At the r²SCAN-L level, L10 FeNi (No. 123) shows a near-Fermi-level density of states (DOS, window half-width ≈ 0.2 eV) of 0.598 states/eV per atom, an average Fermi velocity of 4.832 10⁵ m/s, a spin polarization P close to the Fermi level of -50.52 % and a largest atomic spin magnetic moment of 2.712 μB. Measurements on FeNi (alloy, Fm-3m) find an ordered moment of 2.6 μB (for Fe, neutron diffuse scattering).

According to hybrid DFT (HSE06), LiMnIrO<sub>6</sub> (No. 163) (remark: doubtful) has a largest atomic spin magnetic moment of 2.852 μB.

At the DFT (r2SCAN) level, Mn<sub>6</sub>ZnSnN<sub>2</sub> (No. 123) (on the lattice of Mn6ZnGeN2) shows a magnetization M of 2.01 Bohr magnetons per atom.

At the BEEF-vdW level, La<sub>2</sub>Y<sub>2</sub>PtCu<sub>3</sub> (No. 25) (Pmm2 order with 75% unlike pairs) shows a near-Fermi-level density of states (DOS, window half-width ≈ 0.4 eV) of 0.909 states/eV per atom.